DFT results

Compound & Symmetry & System & Method & Result & measured \\
\hline
Ti2AgCu & P4mm & +1.12% shear strain between [001] and [100] & r²SCAN & density of states N(E) averaged over approximately EF ± 0.2 eV 0.548 states/eV per atom; Fermi velocity averaged over the Fermi surface 3.817 10⁵ m/s & - \\
monoclinic Cu₂InAlO₄ & P2/m & - & mBJ & effective mass of electrons 0.65 mₑ & - \\
BaHfO2 & R3m & - & PBEsol & Fermi velocity averaged over the Fermi surface 2.044 10⁵ m/s & - \\
monoclinic CrFe₄ & C2/m & uniaxially strained by +3.6% along [001] & LDA & total magnetic moment per atom 1.6 μB per atom & - \\
monoclinic Mo₄S₅Se₃ & Pm & (001)-plane biaxial strain: -0.8% & HSE06@PBE & computed minimum direct band gap 1.614 eV & - \\
boron phosphide (BP) & - & freestanding sheet & r²SCAN & CBM depth below vacuum 4.2 eV & - \\
rocksalt calcium oxide & Fm3̄m & - & SevenNet-l3i5 (machine-learned potential) & formation energy per atom -3.0 eV atom⁻¹ & formation enthalpy = -635 kJ/mol (298 K, Kubaschewski thermochemical tables) \\
GaAlN2 & P3m1 & - & PBEsol & lowest ω_opt(Γ) (< 0 if imaginary) 181.2 cm-1 & - \\